Simulation summary

| crystal | symmetry | expt. | theory | average volume per atom [Å³/atom] |
|---|---|---|---|---|
| SnZnY2Ge | No. 59 | - | r²SCAN | 24.4 |
| RhIrO4 | I41md | - | r²SCAN | 10.5 |
| V2Cl3F | No. 12 | - | r²SCAN+U+rVV10 | 21.1 |
| Ga6Cu3Y2 | No. 189 | - | r²SCAN | 17.6 |
| Ru2FeTi3 | No. 123 | - | r²SCAN | 14.0 |
| Ag9Cu | No. 47 | - | r²SCAN | 16.7 |
| ThK3F7 | No. 8 | - | r²SCAN | 19.7 |
| Au2Ag4Mg | No. 1 | - | r²SCAN | 17.4 |
| LiCs2GeCl5 | No. 36 | - | r²SCAN+rVV10 | 30.1 |
| SrAg6O4 | Pnna | volume 16.39 Å³/atom (diffraction) | r²SCAN | 16.4 |
| AlCs3O3 | No. 14 | - | r²SCAN | 23.7 |
| Ru5Ti2SiB2 | No. 127 | - | r²SCAN | 12.2 |
| NpCs2I4Cl2 | No. 12 | - | r²SCAN+rVV10 | 41.1 |
| MoWNb2 | No. 123 | - | r²SCAN | 16.7 |
| Bi2Sn2Sc5 | No. 64 | - | r²SCAN | 24.8 |
| V4EuCa3O12 | No. 6 | - | r²SCAN+U | 10.9 |
| ZnBaSi | No. 187 | ZnBaSi (P63/mmc): volume 26.90 Å³/atom (diffraction) | r²SCAN | 26.7 |
| Zr5Ge2Te | No. 140 | - | r²SCAN | 20.5 |
| zinc metasilicate | No. 72 | ZnSiO3 (C2/c): volume 11.05 Å³/atom (diffraction) | r²SCAN | 12.3 |
| W2TeSe3 | P-6m2 | - | r²SCAN+rVV10 | 21.8 |
| Ba2Ni2Al | C2/c | - | r²SCAN | 26.2 |
| Ag4CaSr3 | No. 6 | - | r²SCAN | 30.4 |
| FrHPo | No. 38 | - | r²SCAN+rVV10 | 37.7 |
| SrHoCuS3 | Cmcm | - | r²SCAN | 21.6 |
| Al5GaMn4 | No. 12 | - | r²SCAN | 15.1 |
| RuScSb | No. 189 | - | r²SCAN | 18.8 |
| Sn2PSe | R-3m | - | r²SCAN | 23.9 |
| Ga2Se3 | C2/m | Ga2Se3 (Cc): volume 24.56 Å³/atom (diffraction) | r²SCAN+rVV10 | 25.1 |
| TlPd5P | No. 123 | - | r²SCAN | 15.9 |
| PdNiBaSb2 | No. 119 | - | r²SCAN | 24.0 |
| GaIr2Li4Si | No. 115 | - | r²SCAN | 12.6 |
| Pd9Mg2Sb | No. 123 | - | r²SCAN | 15.5 |